Calculated properties

GaB3N3P (space group Pmm2, orthorhombic) (pressure: 2 GPa) was studied in rev-vdW-DF2, where its volume equals 11.1 Å³/atom.
PbAl2ZrO6 (space group P4/mmm) (on the lattice of BaAl2ZrO6) was studied in r2SCAN meta-GGA, where its calculated smallest direct gap equals 2.948 eV.
BiAs (bismuth arsenide) (space group R3m, rhombohedral) was studied in BLYP (remark: doubtful: it relaxed to a cell whose proportions differ from the given one's by over 8%), where its volume equals 34.0 Å³/atom.
Within PBE+U, MnTlOF3 (space group P21) is found to have a volume of 15.0 Å³/atom.
ZrSnSSe3 (space group P3m1) (-2.4% biaxial strain in the (0001) plane) was studied in rev-vdW-DF2, where its volume equals 24.3 Å³/atom.
Within SevenNet-l3i5 (machine-learned potential), rock-salt titanium(IV) carbide (space group Fm-3m, cubic) is found to have a shear modulus (Hill average) of 167.3 GPa, a Young's modulus (Hill average) of 402.7 GPa, an elastic constant C11 of 491.7 GPa, an elastic constant C12 of 94.09 GPa, an elastic constant C44 of 149.0 GPa and a Poisson's ratio (Hill average) of 0.204. In the lab, it shows a shear modulus of 186 GPa (single crystal, 298 K, carbon-deficient, C/Ti 0.91), a Young's modulus of 462 GPa (298 K, average value), a C11 of 500 GPa, a C12 of 113 GPa (NaCl structure), a C44 of 175 GPa (cubic, single crystal, 298 K) and a Poisson's ratio of 0.19 (bulk value).
GeSi5 (space group P2/m, monoclinic) was studied in PW91, where its calculated band gap equals 0.55 eV.
Within DFT (PBE), GaAl2As3 (space group P3m1, trigonal) is found to have a volume of 23.7 Å³/atom.
Within DFT (PBE), InGa (space group R-3m, rhombohedral) is found to have a volume of 23.4 Å³/atom.
WMo3Se8 (space group Pm, monoclinic) was studied in PBE+D3(BJ), where its density equals 7.595 g/cm³, its mean distance to the nearest neighbour equals 2.537 Å, its lattice constant a equals 5.917 Å, its lattice constant b equals 3.272 Å, its lattice constant c equals 12.50 Å and its β of the conventional cell equals 94.87 °.
Within MACE-MPA-0 (machine-learned potential), FeCoPtPd (space group Pmmm) (remark: without LO-TO splitting) is found to have a highest zone-center phonon frequency of 200 cm-1.
glaserite-type K3NaSe2O8 (-3% [1-100] uniaxial strain) was studied in HSE06@PBE, where its calculated smallest direct gap equals 5.998 eV.
NiO (nickelous oxide) (space group R-3m, rhombohedral) (+1.5% [11-20] uniaxial strain) was studied in PET-OMat-S (machine-learned potential), where its energy relative to the unstrained cell equals 1.383 meV/atom and its uniaxial stress, positive in tension equals 3.247 GPa.
Within rigid-ion Morse (force field), MgZn7O8 (space group Pm, monoclinic) (+1.6% strain along [010], no Poisson relaxation) is found to have an energy relative to the unstrained cell of 1.872 meV/atom and a uniaxial stress, positive in tension of 3.193 GPa.
Within PET-OMAD-S (machine-learned potential), ZnTiAg2 (space group Fm-3m, cubic) is found to have a bulk modulus of 118 GPa.
fcc elemental iron was studied in SevenNet-l3i5 (machine-learned potential) (remark: not the ground state), where its volume equals 10.7 Å³/atom. Experimentally, it has a volume of 11.89 Å³/atom (diffraction).
FePdB (space group Ima2, orthorhombic) was studied in PET-OMat-S (machine-learned potential), where its lowest optical phonon at the zone centre (negative if imaginary) equals -189.4 cm⁻¹.
Within DFT (PBE), Y2O3 (space group R-3c) (+1.5% biaxial strain in the (0001) plane) is found to have a lattice constant a of 5.891 Å, a lattice constant c of 14.97 Å, a density of 5.001 g/cm³, a mean distance to the nearest neighbour of 2.265 Å, a shortest distance from O to its first shell of neighbours of 2.265 Å and a longest distance from O to its first shell of neighbours of 2.373 Å. Measurements on unstrained Y2O3 (cubic, Ia-3) find a density of 5.03 g/cm³ (X-ray density).
GeSn2N4 (space group P21/m, monoclinic) was studied in MACE-MPA-0 (machine-learned potential) (remark: without LO-TO splitting), where its highest zone-center phonon frequency equals 747 cm-1.
B2 CoAl (space group Pm-3m) was studied in DFT (PBEsol), where its bulk modulus equals 194 GPa. As measured, it has a bulk modulus of 162 GPa.
Mg2Zn3O5 (space group R3m, rhombohedral) was studied in DFT (PBEsol), where its hole mass (harmonic mean over directions) equals 0.787 m_e.
Within vdW-DF, NbW3S2Se6 (space group P3m1) (+3.6% biaxial strain in the (0001) plane, other dimensions held) is found to have a density of states within about 0.4 eV of the Fermi level of 0.231 states/eV per atom.
Ca3BPO3 (space group P63/mmc, hexagonal) was studied in SevenNet-0 (machine-learned potential), where its formation energy equals -2.36 eV/atom.
Mg2CdZn3O6 (space group P3m1, trigonal) was studied in DFT (PBE) (remark: doubtful), where its static dielectric constant equals 21.7.